Calculated properties

r2SCAN+rVV10 gives KAs2BrCl6 (space group Ima2) a formation enthalpy of -1.11 eV/atom.

DFT (r2SCAN) gives NiNa3O4 (space group Pmn2_1) a formation enthalpy of -1.14 eV/atom.

DFT (r2SCAN) gives PbAg2SiS4 (space group I-42m) a calculated density of 5.51 g/cc, a ΔE vs. competing phases of 13 meV atom⁻¹ and an atomization energy per atom of 3.66 eV/atom.

DFT (PBE) predicts that Co7La2 (space group R-3m) has a calculated density of 8.40 g/cc, a ΔE vs. competing phases of 41 meV atom⁻¹, an atomization energy per atom of 4.86 eV/atom and a D(EF) of 1.65 per eV per atom.

r2SCAN linear response predicts that Ba2FeAuO6 (space group Fm-3m) (transition: Néel) has a Curie-Weiss temperature from linear response of -479 K, a spin-wave bandwidth (linear response) of 50 meV and a magnon velocity from linear response of 35.3 km/s.

r2SCAN+U predicts that SnMnO2 (space group Cc) has a calculated VBM–CBM gap of 1.27 eV.

HSE06+D3 predicts that CuMnP (space group P4/nmm) has a largest atom-resolved magnetic moment of 4.04 μ_B, a μ0M of 0.00 T and a FM stabilisation energy against the most favourable competing order of -257 meV per magnetic atom.

PET-MAD, harmonic (on a structure that the potential relaxed and DFT didn't) predicts that Ba(OH)2·H2O (space group Pm) has a wavenumber of the lowest-lying q = 0 optical phonon computed with an ML potential (negative for an unstable mode) of 111 cm^-1, an ω_max(Γ) (MLIP, no LO-TO splitting) of 3828 cm^-1, a lowest phonon frequency at cell-doubling wavevectors from a machine-learning potential (negative if imaginary) of 33 cm^-1, a most negative phonon frequency (MLIP, 0 if no imaginary modes) of 0 cm^-1, an upper limit of the phonon spectrum predicted by an ML potential of 3829 cm^-1 and a ⟨ωph⟩ (ML potential) of 948 cm^-1.

HSEsol predicts that Na3Bi2P3O12 (space group P6_3/m) has a net magnetic moment μ of 0.00 μB per atom.

an optimally tuned hybrid (PBE-based) gives SbOF (space group Pca21) a tuned fraction of short-range exact exchange of 23.1 % and a spread of the Wannier function used for tuning of 1.06 Å².

r2SCAN+U gives Ni3Fe2GeO8 (space group R3m) a largest atom-resolved magnetic moment of 3.94 μ_B, a μ0M of 0.49 T and a FM stabilisation energy against the most favourable competing order of -127.8 meV per magnetic atom.

r2SCAN+rVV10 gives rock-salt neptunium monoselenide a formation enthalpy of -1.70 eV/atom.

r2SCAN+U gives vanadium monoxide (VO) (space group Cmcm) a formation enthalpy of -2.09 eV/atom. When VO (Fm-3m) is measured, the formation enthalpy is -426.8 kJ/mol (298 K).

DFT (r2SCAN) predicts that LaScGe (space group I4/mmm) has a formation enthalpy of -0.83 eV/atom.

hybrid DFT (HSE06) gives Be4FeSi (space group F-43m) a calculated minimum direct energy gap of 1.43 eV.

r2SCAN+U gives V4NaO8 (space group P2_1/c) a formation enthalpy of -2.44 eV/atom.

DFT (PBE) gives Fe2LiO2N (space group Cmc2_1) a calculated density of 3.98 g/cc, a ΔE vs. competing phases of 200 meV atom⁻¹ and an atomization energy per atom of 4.78 eV/atom.

hybrid DFT (HSE06) gives Ac3SbSe3 (space group C2) a calculated VBM–CBM gap of 1.12 eV.

DFT (r2SCAN) predicts that LiCa2OsO6 (space group P21/c) has a calculated VBM–CBM gap of 0.00 eV.

DFT (PBE) predicts that MoCs3F6 (space group P-31c) has an atomic volume of 26.4 Å³ per atom.

r2SCAN+U gives NiPb2O4 (space group P-1) a largest atom-resolved magnetic moment of 1.68 μ_B, a μ0M of 0.00 T and a FM stabilisation energy against the most favourable competing order of -1 meV per magnetic atom.

r2SCAN+U+rVV10 predicts that Mn3TeCl4 (space group P3m1) (remark: the magnetic order is undecided) has a net magnetic moment μ of 0.62 μB per atom.

DFT (r2SCAN) gives TlRu(PO4)2 (space group R-3) a net magnetic moment μ of 0.00 μB per atom.

r2SCAN+rVV10 predicts that Zn2NBr (space group Pna2_1) has a calculated VBM–CBM gap of 2.49 eV. In the lab, it shows a band gap of 3.28 eV.